First-principles data

- cubic lithium iodide (001) surface (space group Fm-3m), film 5.9 angstroms in thickness: RPBE valence band maximum below the vacuum level 5.95 eV [experiment: LiI (Fm-3m): ionisation energy 7.3 eV (photoemission threshold)]
- orthorhombic tantalum(V) nitride (001) surface (space group Cmcm), film 10.3 angstroms in thickness: PW91 valence band maximum below the vacuum level 4.72 eV [experiment: Ta3N5 (orthorhombic, Cmcm): ionisation energy 6.2 eV (nanostructure, UPS)]
- orthorhombic Ga2NAs (100) surface (space group Pmn21), film 3.6 angstroms in thickness: PBEsol+D3(BJ) valence band maximum below the vacuum level 5.54 eV
- 3R-gallium selenide, two-dimensional structure, 3-layer-thick film: PBE+D3(BJ) (remark: doubtful) valence band maximum below the vacuum level 5.30 eV [experiment: GaSe (phase not stated): ionisation energy 5.4 eV]
- tetragonal AlIn2P3 (100) surface (space group I-4m2), film 4.1 angstroms in thickness: DFT (PBEsol) valence band maximum below the vacuum level 5.51 eV
- orthorhombic InBAlAs3 (100) surface (space group Imm2), film 3.8 angstroms in thickness: DFT (r2SCAN) valence band maximum below the vacuum level 4.69 eV
- trigonal HfSSe (space group P3m1), two-dimensional structure, 4-layer-thick film: PBE+D3(BJ) (remark: doubtful) valence band maximum below the vacuum level 5.73 eV
- trigonal AlSc2N3 (10-10) surface (space group P-3m1), film 13.4 angstroms in thickness: DFT (PBEsol) valence band maximum below the vacuum level 3.97 eV
- ScAlN2, (11-20) film, about 8 Å thick ({110} on the underlying cubic axes), with In for the outermost Al: hybrid DFT (HSE06) valence band maximum below the vacuum level 4.18 eV
- rutile-type silica (001) surface, film 5.4 angstroms in thickness: DFT (LDA) valence band maximum below the vacuum level 8.24 eV [experiment: SiO2 (amorphous): ionisation energy 9.4 eV]
- rhombohedral BiSbSe2Te (space group R3m), two-dimensional structure, 1-layer: HSE06@PBE valence band maximum below the vacuum level 5.86 eV
- rhombohedral GaBiO3 (11-20) surface (space group R3c), film 5.5 angstroms in thickness: PBEsol+D3 valence band maximum below the vacuum level 5.06 eV
- rhombohedral ordered Ga0.5Al0.5As0.5Sb0.5 (11-20) surface (space group R3m), film 8.3 angstroms in thickness: DFT (LDA) valence band maximum below the vacuum level 5.09 eV
- Ti2N2O (space group Cmc21), (010) surface, 6.1 Å film: DFT (PBE) valence band maximum below the vacuum level 4.82 eV
- monoclinic ZrHf2S6 (space group C2/m), two-dimensional structure, 1-layer: DFT (LDA) valence band maximum below the vacuum level 6.54 eV
- orthorhombic perovskite sodium magnesium fluoride (100) surface, film 8.2 angstroms in thickness: DFT (PBEsol) valence band maximum below the vacuum level 8.07 eV
- gallium nitride, film with its surfaces parallel to the (110) planes, ca. 8 Å thick: HSE06@PBE valence band maximum below the vacuum level 6.60 eV
- ZrTiO4 (space group P2/c), (001) surface, 7.7 Å film: vdW-DF-C09 valence band maximum below the vacuum level 6.02 eV
- Ga5PAs4 (space group R3m), (11-20) surface, 7.9 Å film: DFT (PBEsol) valence band maximum below the vacuum level 5.03 eV
- Mg2AsCl (space group R3m), (11-20) surface, 4.4 Å film: DFT (PBEsol) valence band maximum below the vacuum level 5.38 eV
- hexagonal InGaO3 (space group P63/mmc), (10-10) surface, 8.6 Å film: DFT (PBEsol) valence band maximum below the vacuum level 6.14 eV
- beta-germanium nitride (0001) surface, film 7.8 angstroms in thickness: DFT (PBE) valence band maximum below the vacuum level 5.94 eV
- trigonal ordered CdS0.75Se0.25 (11-20) surface (space group P3m1), film 10.6 angstroms in thickness: DFT (PBE) valence band maximum below the vacuum level 5.92 eV
- orthorhombic CsCNS (100) surface (space group Pnma), film 11.9 angstroms in thickness: rev-vdW-DF2 valence band maximum below the vacuum level 5.45 eV